DFT results

With r2SCAN meta-GGA, we obtain for Nb2Co4P3 (space group P-62m) a shear modulus G of 124 GPa and a Young modulus of 317 GPa.
With HSE06 hybrid DFT, we obtain for Hf24Si7CO64 (space group P-42m) a computed E_gap with SO coupling of 6.14 eV.
With the study of doping limits (r2SCAN, against HSE06's band edges), we obtain for CuGa2AsS2 (space group I-4m2) an n-type doping limit below the conduction band minimum of -0.146 eV and a p-type dopability limit above the valence band edge of 0.07 eV.
With r2SCAN meta-GGA, we obtain for Li24Nb7WO28 (space group P1) a crystallographic density D_x of 4.09 g cm⁻³, an energy relative to competing phases of 101 meV per atom and a cohesive energy (E_coh) of 5.24 eV/atom.
Calculations on Li2Sn2S3 (space group C2/m) with HSE06 hybrid DFT yield a computed smallest valence-to-conduction band separation at the same k-point of 1.05 eV.
Calculations on AgCdInS3 (space group Pna21) with r2SCAN meta-GGA yield a crystallographic density D_x of 4.79 g cm⁻³, an energy relative to competing phases of 1 meV per atom and a cohesive energy (E_coh) of 3.19 eV/atom.
Calculations on zinc substituting for indium in In2Se5 (space group C2/m) with r2SCAN+rVV10, against HSE06's band edges yield a donor depth below E_c of 1.46 eV, an acceptor level above the VBM of 0.25 eV, a depth of the defect's deepest level from the nearer band edge of 0.25 eV, a peak emission energy E_em of the defect of 1.04 eV and a classical barrier for nonradiative carrier capture of 1.16 eV.
Calculations on Zr2SeS2 (space group C2/m) with r2SCAN+rVV10 yield a mean atomic volume of 21.2 A^3/atom.
With r2SCAN meta-GGA, we obtain for In2TeSe2 (space group R-3m) a formation energy of -0.54 eV/atom.
Calculations on ordered CdSe0.2S0.8 (space group R3m) with evGW0 yield a computed energy gap of 2.12 eV.
With r2SCAN meta-GGA, we obtain for PrThRh2 (space group Amm2) a crystallographic density D_x of 10.43 g cm⁻³, an energy relative to competing phases of 9 meV per atom and an electronic DOS g(E_F) of 0.61 per eV per atom.
Calculations on In2TeSe4 (space group C2/m) with r2SCAN+rVV10 yield a shear modulus G of 13 GPa and a Young modulus of 33 GPa.
With r2SCAN+rVV10, we obtain for the (111) surface of Pd4Cu3Sb (space group P4/mmm) an E_surf of 1.72 J/m2.
Calculations on Ni31In (space group I4/mmm) with r2SCAN meta-GGA yield a net spin moment of 0.69 μB/atom.
In experiments on Ag4CdGe2S7 (Cc), the volume is 22.37 Å³/atom (diffraction). With r2SCANh, we obtain for Ag4CdGe2S7 (space group Cc) a mean atomic volume of 22.7 A^3/atom.
With HSE06+D3, we obtain for Cu2ZnGeTe2S2 (space group Fmm2) a net spin moment of 0.00 μB/atom.
Calculations on the CoCu (0001) surface (space group R-3m) with r2SCAN meta-GGA yield an E_surf of 1.68 J/m2.
With r2SCAN+rVV10, we obtain for the (100) facet of NaTiO(AsO4) (space group P21/c) a semilocal EA of 4.52 eV and an IE (semilocal DFT) of 8.04 eV.
With r2SCAN meta-GGA, we obtain for the Sr6Nb2O11 (012) surface (space group P1) an E_surf of 1.02 J/m2.
Calculations on Zr4MnCu (space group P4/mcc) with r2SCAN meta-GGA yield a crystallographic density D_x of 6.87 g cm⁻³, an energy relative to competing phases of 53 meV per atom, a cohesive energy (E_coh) of 5.03 eV/atom and an electronic DOS g(E_F) of 1.18 per eV per atom.
Calculations on hydrogen at an interstitial site in half-Heusler DyPdBi with r2SCAN meta-GGA (remark: 4f moments left out) yield a H binding energy (one added atom) of -0.96 eV, an excess volume of the cell with one added H atom over the pristine cell of 1.3 Å^3 and a ΔM_tot of the cell on adding one H atom of 0.00 μB.
With r2SCAN meta-GGA, we obtain for the TiZnGa2 (100) surface (space group P4/mmm) an E_surf of 1.45 J/m2.
Calculations on Hf2Ni3Si (space group P63/mmc) with r2SCAN meta-GGA (remark: −3.09 eV and −3.26 eV on other faces) yield a COOH adsorption energy (r2SCAN) of -2.57 eV.
With r2SCAN meta-GGA, we obtain for Pd3Tl2S2 (space group R-3m) a crystallographic density D_x of 9.30 g cm⁻³, an energy relative to competing phases of -20 meV per atom, a cohesive energy (E_coh) of 3.62 eV/atom and an electronic DOS g(E_F) of 0.49 per eV per atom.
Calculations on the CuAg5 (110) surface (space group P4/mmm) with r2SCAN meta-GGA yield an E_surf of 1.06 J/m2.
With r2SCAN+rVV10, we obtain for antiperovskite Na3OBr a formation energy of -1.57 eV/atom.
Calculations on MgFe47Ge16 (space group I4/mmm) with r2SCAN meta-GGA yield a mean atomic volume of 12.4 A^3/atom.
Calculations on Na5Y4Si4O16F (space group I-4) with r2SCAN meta-GGA yield a formation energy of -3.20 eV/atom.
Calculations on Cu2HgSiTe3S (space group Cm) with r2SCAN meta-GGA yield a formation energy of -0.21 eV/atom.
Calculations on the (210) surface of Rh2Ge (space group Pnma) with r2SCAN meta-GGA yield a WF of 4.79 eV.
With r2SCAN meta-GGA, we obtain for CeCo2Ge2 (space group I4/mmm) (without spin polarization) a formation energy of -0.48 eV/atom.
Calculations on Ti3B3N (space group Cmcm) (compare: mixture) with LDA against the same mixture relaxed again yield a formation energy with respect to competing phases (LDA) of 28 meV per atom.